DFT results

r2SCAN-L run on Mg4RhNi (P4/mmm) finished: atomic volume = 17 Å³ per atom
mTASK run on w-boron nitride finished: computed VBM–CBM gap = 6.6 eV [measured: BN (hexagonal, P63/mmc): band gap 5.96 eV (indirect)]
r²SCAN run on LaInS2 (R-3m) finished: lowest zone-center optical phonon frequency (negative if imaginary) = 37.49 cm⁻¹
HISS run on NbRh (P4/mmm, No. 123), +1.2% shear strain between [100] and [001] (remark: without LO-TO splitting) finished: highest optical phonon frequency at Γ = 231 cm⁻¹
WC run on TaPd₂Ni (P4/mmm, No. 123), -1.2% biaxial strain in the (001) plane finished: computed VBM–CBM gap = 0.0 eV
GGA-PBEsol run on ScTi₂N₃ (P3̄m1, No. 164) finished: lowest zone-center optical phonon frequency (negative if imaginary) = 194.3 cm⁻¹, ρ_ph(300 K) in the ab plane = 19.12 μΩ cm, c-axis ρ_e-ph at 300 K = 26.95 μΩ cm, electron-phonon coupling constant λ = 0.516, average distance an electron travels between collisions at 300 K = 5.654 nm
r2SCAN+D3(BJ) run on SrHOBr (P63mc), on the lattice of SrHOCl finished: lowest zone-center optical phonon frequency (negative if imaginary) = 45.92 cm⁻¹, ε_∞ (isotropic average) = 2.996, orientationally averaged refractive index in the long-wavelength limit = 1.731, Δn (n_e − n_o) = -0.008
DFT-LDA run on ScIrPtSn (I-4m2) finished: atomic volume = 16 Å³ per atom
GGA-PBEsol run on Sn₄PbGeS₂Te₄ (Cm, No. 8) (remark: without LO-TO splitting) finished: highest optical phonon frequency at Γ = 215 cm⁻¹
PET-OMat-S (machine-learned potential) run on AlNb₂Ru₃ (P4/mmm, No. 123) finished: elastic stiffness constant C44 = 85.52 GPa, polycrystalline Poisson's ratio ν (Hill average) = 0.338, polycrystalline longitudinal sound velocity = 5.899 km/s, transverse elastic wave velocity in the polycrystal = 2.916 km/s, Debye temperature from elastic constants = 392.9 K
r2SCAN+D3(BJ) run on VSnPtSe₆ (Cm, No. 8) finished: atomic volume = 22 Å³ per atom
GGA-PBEsol run on In₂NP (P3m1, No. 156), -1.5% biaxial strain in the (0001) plane (remark: without LO-TO splitting) finished: highest optical phonon frequency at Γ = 528 cm⁻¹
HSE run on Pb2GeSi (P3m1) (remark: doubtful: it includes the strain energy of another functional's geometry) finished: heat of formation = 0.4 eV/atom
GFN1-xTB (tight binding) run on WPt₃S₈ (P3̄m1, No. 164) (remark: doubtful: it relaxed to a cell whose proportions differ from the given one's by over 8%) finished: density of electronic states g(E) within roughly 0.4 eV on either side of the Fermi level = 0.400 states/eV per atom
rVV10 run on molybdenum(IV) telluride (P6₃mc, No. 186) finished: lowest zone-center optical phonon frequency (negative if imaginary) = 10.61 cm⁻¹, lattice thermal conductivity (κ_xx + κ_yy + κ_zz)/3 at 300 K = 12.69 W/(m·K), basal-plane (⊥ c) lattice thermal conductivity at T = 300 K = 18.46 W/(m·K), average lattice thermal conductivity of the isotopically pure crystal at 300 K = 13.48 W/(m·K) [measured: MoTe2 (P63/mmc): thermal conductivity 19 W/(m K) (single crystal, in the basal plane, 300 K, beam-offset TDTR)]
r²SCAN run on vanadium aluminium carbide (R3̄m, No. 166) finished: ρ_ph(300 K) in the ab plane = 43.49 μΩ cm, c-axis ρ_e-ph at 300 K = 51.09 μΩ cm, electron-phonon coupling constant λ = 0.690, average distance an electron travels between collisions at 300 K = 2.610 nm [measured: V2AlC (211 MAX phase, P63/mmc): resistivity 25 μΩ cm (300 K); V2AlC (P63/mmc): resistivity 80 μΩ cm (polycrystal, 295 K, four-probe)]